Calculated properties

crystal, symmetry, system, lab value, theory, V/N [Å³/atom]
rhombohedral In2GaAlS6, "R3, #146", -, -, SevenNet-l3i5+D3(BJ) (machine-learned potential), 19.8
trigonal WMo3S7Se, "P3m1, #156", -, -, r2SCAN+rVV10, 18.4
rhombohedral SnSi3, "R3m, #160", -, -, PW91, 23.9
monoclinic NbTa3P4, "Pm, #6", under uniaxial strain of -1.2% in the [100] direction, -, DFT (PBEsol), 15.7
CuCrTiSe4, Ima2, -, -, DFT (PBEsol), 19.7
orthorhombic TaW6, "Fmmm, #69", under biaxial strain of +1% in the (010) plane, -, DFT (PBE), 16.5
trigonal VSbS3, "P3m1, #156", -, -, rev-vdW-DF2, 23.0
trigonal HfZrN2, "P-3m1, #164", under uniaxial strain of +0.75% in the [11-20] direction, -, r2SCAN meta-GGA, 11.8
Ga2ScIn3N6, C2, -, -, r2SCAN meta-GGA, 11.5
orthorhombic La2ScAl3O9, "Cmmm, #65", at 4 gigapascals, -, MACE-MPA-0+D3(BJ) (machine-learned potential), 10.2
cubic NiHgF3, "Pm-3m, #221", spins antiparallel between neighbouring (110) planes, -, DFT (PBEsol), 12.7
tetragonal BaCaF4, "P4/mmm, #123", under biaxial strain of +2% in the (001) plane, -, MACE-MPA-0 (machine-learned potential), 17.8
4H-GeC, -, under biaxial strain of +1% in the (0001) plane, -, r2SCAN meta-GGA, 12.1
AgLaNb2O7, I-4m2, at 10 GPa, AgLaNb2O7 (I41/acd) at ambient pressure: volume 14.63 Å³/atom (diffraction), DFT (PBEsol), 13.3
rutile MgF2, "P42/mnm, #136", -, volume 10.88 Å³/atom (diffraction), DFT (PBEsol), 10.9
hexagonal CoAg, "P-6m2, #187", under uniaxial strain of -2.4% in the [1-100] direction, -, EAM (force field), 14.2